Task: estimate the GGA-PBE result for KV₂O₄(IO₃)₃ [Ima2].
Answer: theoretical band gap 1.65 eV

Q: What does BEEF-vdW give for monoclinic strontium chromate?
A: The theoretical band gap is 2.76 eV.
Measurements on SrCrO4 (P21/c) find a band gap of 2.45 eV (monazite-type, optical absorption).